{"formula": "LaO2", "sg": "C2/m", "xc": "HSE06 hybrid DFT", "theoretical direct band gap [eV]": 5.717}
{"formula": "ZnSnBr6", "sg": "R-3", "xc": "mTASK", "theoretical direct band gap [eV]": 1.887}
{"formula": "Mg3HgS4", "sg": "P-43m", "xc": "HSE06 hybrid DFT", "theoretical direct band gap [eV]": 2.996}
{"formula": "ordered In0.25Ga0.25Al0.5P", "sg": "Amm2", "case": "+0.5% biaxial strain parallel to (001)", "xc": "TASK", "theoretical direct band gap [eV]": 2.295}
{"formula": "wurtzite CdTe", "case": "+3% equibiaxial strain in (11-20), other strain components zero", "experimental value": "CdTe (P63mc): band gap 1.47 eV (film, UV-Vis absorption)", "xc": "PBEsol+D3(BJ)", "theoretical direct band gap [eV]": 0.584}
{"formula": "CsTlO2", "sg": "R-3m", "case": "-0.75% biaxial strain in the (0001) plane", "xc": "r2SCAN meta-GGA", "theoretical direct band gap [eV]": 1.620}
{"formula": "LiTiRhGe", "sg": "F-43m", "case": "on the lattice of LiHfRhGe", "xc": "HSE06 hybrid DFT", "theoretical direct band gap [eV]": 2.168}
{"formula": "3R β-CuCNS", "sg": "R3m", "case": "+2% uniaxial strain along [11-20], other dimensions held", "experimental value": "CuCNS (rhombohedral beta-CuCNS, R3m): smallest direct gap 3.84 eV (film, UV-vis absorption)", "xc": "HSE06 hybrid DFT", "theoretical direct band gap [eV]": 3.729}
{"formula": "ordered Sc0.5Ga0.5N", "sg": "C2/m", "xc": "DD-r2SCANH", "theoretical direct band gap [eV]": 2.518}
{"formula": "BiRhI6", "sg": "C2", "case": "uniaxial strain ε = -0.75% along [100]", "xc": "r2SCAN+D3(BJ)", "theoretical direct band gap [eV]": 1.439}
{"formula": "SnGeSi", "sg": "C2/m", "case": "-2.4% biaxial strain in the (100) plane", "xc": "HSE06 hybrid DFT", "theoretical direct band gap [eV]": 0.782, "ΔE vs. the undeformed cell [meV/atom]": 14.35, "⟨σ∥⟩ (tension positive) [GPa]": -3.855}
{"formula": "ordered In0.75Al0.25As", "sg": "P3m1", "case": "+1.5% biaxial strain parallel to (0001)", "xc": "DD-RSH-CAM", "theoretical direct band gap [eV]": 0.770}
{"formula": "HgO", "sg": "I4/m", "xc": "HSE06 hybrid DFT", "theoretical direct band gap [eV]": 2.558}
{"formula": "SrZrO3", "sg": "R3c", "xc": "HSE06 hybrid DFT", "theoretical direct band gap [eV]": 5.362}
{"formula": "MgAl2O4 spinel", "sg": "Fd-3m", "case": "-4.5% uniaxial strain along [111]", "xc": "WC", "theoretical direct band gap [eV]": 5.180}
{"formula": "Na3MoO3F3", "sg": "R3", "case": "-4.5% equibiaxial strain in (0001), other strain components zero", "xc": "r2SCAN0", "theoretical direct band gap [eV]": 6.932}
{"formula": "Li2BaSnO4", "sg": "I-42m", "xc": "HSE06 hybrid DFT", "theoretical direct band gap [eV]": 4.421}
{"formula": "ordered Si0.5Sn0.5", "sg": "I2_12_12_1", "xc": "DFT (PBEsol)", "theoretical direct band gap [eV]": 0.186}
{"formula": "InGa6Sb7", "sg": "R3m", "xc": "revPBE0+SOC", "theoretical direct band gap [eV]": 0.817}
{"formula": "ordered Na0.5Li0.5InTe2", "sg": "I-4", "xc": "PBEsol+SOC", "theoretical direct band gap [eV]": 1.097}
{"formula": "AgAcPb2Se4", "sg": "I4/mmm", "xc": "r2SCAN meta-GGA", "theoretical direct band gap [eV]": 0.976}
{"formula": "RbScO2", "sg": "P63/mmc", "case": "-1% uniaxial strain along [1-100]", "xc": "CAM-B3LYP", "theoretical direct band gap [eV]": 8.747, "ΔE vs. the undeformed cell [meV/atom]": 0.966, "σ_uniaxial (tensile > 0) [GPa]": -2.117}
{"formula": "NaLaTi2O6", "sg": "C2/m", "xc": "SCAN", "theoretical direct band gap [eV]": 4.090}
{"formula": "YCuOS", "sg": "P4/nmm", "case": "5 GPa", "xc": "HSE06 hybrid DFT", "theoretical direct band gap [eV]": 2.923}